Calculated properties

Within DFT (LDA), Ag is found to have a cell volume per atom of 16 A^3/atom. In the lab, it shows a volume of 16.87 Å³/atom (diffraction).